Compound & Space group & Case & experimental value & Method & Remark & Result \\
\hline
triclinic MnGeF$_{6}$ & P$\bar{1}$, No. 2 & - & - & PET-OMat-S (machine-learned potential) & - & elastic Debye temperature 343.5 K \\
rhombohedral AgNO$_{3}$ & R$\bar{3}$c, No. 167 & - & - & PBEsol+U & - & calculated band gap 1.58 eV \\
rhombohedral SrClBr & R$\bar{3}$m, No. 166 & -0.5% biaxial strain parallel to (11$\bar{2}$0) & - & DFT-r2SCAN & - & static dielectric constant 7.6 \\
tetragonal Li$_{4}$HfS$_{4}$ & I$\bar{4}$2m, No. 121 & - & - & PBEsol+SOC & - & lowest optical phonon at the zone centre (negative if imaginary) 113.1 cm⁻¹ \\
δ-AuSn & - & - & volume 22.35 Å³/atom (diffraction) & PET-MAD-S 1.6 (machine-learned potential) & - & volume 23.0 Å³/atom \\
BeZnSnPbAs₄ & No. 82 & - & - & DFT-HSE06 & doubtful & electron effective mass 0.16 m_e \\
triclinic Ta$_{2}$HfNbC$_{2}$ & P$\bar{1}$, No. 2 & - & - & DFT-PBEsol & - & longitudinal speed of sound in a polycrystal 5.233 km/s; transverse speed of sound in a polycrystal 2.726 km/s; elastic Debye temperature 375.7 K \\
triclinic ordered CaZn$_{0.75}$Hg$_{0.25}$As & P1, No. 1 & - & - & PET-MAD-S 1.6+D3(BJ) (machine-learned potential) & - & transverse speed of sound in a polycrystal 2.231 km/s; elastic Debye temperature 261.0 K \\
rhombohedral CsNdO$_{2}$ & R$\bar{3}$m, No. 166 & - & - & SevenNet-l3i5 (machine-learned potential) & - & bulk modulus 71 GPa \\
rhombohedral Na$_{2}$SiSeO$_{6}$ & R3, No. 146 & - & - & DFT-r2SCAN & - & static dielectric constant 7.5 \\
orthorhombic AuSn$_{2}$ & Pnnm, No. 58 & - & - & DFT-PBEsol & - & lowest optical phonon at the zone centre (negative if imaginary) 45.97 cm⁻¹ \\
orthorhombic Ru$_{3}$Pd$_{3}$Ge$_{2}$Si & Amm2, No. 38 & - & - & DFT-HSE06 & doubtful: it includes the strain energy of another functional's geometry & formation energy -0.39 eV/atom \\
monoclinic ordered In$_{1.5}$Al$_{0.5}$S$_{3}$ & Cm, No. 8 & +2.4% shear, axes [100] and [010] & - & CHGNet 0.3.0+D3(BJ) (machine-learned potential) & doubtful: the cells may differ in a second way, such as a distortion that only some of them made, so their differences needn't come from the stated change & energy relative to the unstrained cell -0.025 meV/atom; shear stress 0.154 GPa \\
tetragonal Ti$_{4}$NbVSi$_{4}$ & P4/m, No. 83 & - & - & DFT (LDA) & - & density of states within about 0.4 eV of the Fermi level 0.588 states/eV per atom \\
cubic KNa$_{3}$TiS$_{4}$ & P$\bar{4}$3m, No. 215 & - & - & DFT-HSE06 & - & density 1.623 g/cm³; mean distance to the nearest neighbour 2.556 Å; lattice constant a 6.625 Å; mean distance from the Na site to its 4 nearest neighbours 2.728 Å \\
cubic ZrRhNiIn & F$\bar{4}$3m, No. 216 & - & - & r2SCAN-L & - & volume 16.6 Å³/atom \\
trigonal Ta$_{2}$V$_{2}$CN & P$\bar{3}$m1, No. 164 & - & - & DFT-HSE06 & - & bulk modulus 263 GPa \\
trigonal Si$_{5}$Ge & P3m1, No. 156 & - & - & DFT-PBEsol & - & formation energy 0.01 eV/atom \\
monoclinic CsRb$_{2}$AuC$_{4}$N$_{4}$ & Cc, No. 9 & - & - & PET-MAD-S 1.6 (machine-learned potential) & - & transverse speed of sound in a polycrystal 1.156 km/s; elastic Debye temperature 135.2 K \\
Ba2AlBiO6 & Fm-3m & - & - & DFT-r2SCAN & - & lowest optical phonon at the zone centre (negative if imaginary) 108.0 cm⁻¹ \\
trigonal Ag$_{3}$Te$_{2}$ & P$\bar{3}$m1, No. 164 & - & - & r2SCAN+D4 & - & density of states within about 0.2 eV of the Fermi level 0.399 states/eV per atom \\
tetragonal B$_{3}$As$_{2}$Sb & P$\bar{4}$m2, No. 115 & - & - & DFT-PBEsol & - & formation energy 0.14 eV/atom \\
monoclinic ordered Sn$_{0.5}$Ge$_{0.5}$O$_{2}$ & P2$_{1}$/c, No. 14 & - & - & HISS & - & calculated band gap 4.31 eV \\
tetragonal CaZrPt$_{2}$ & P4/mmm, No. 123 & - & - & SevenNet-l3i5 (machine-learned potential) & without LO-TO splitting & highest zone-center phonon 221 cm-1 \\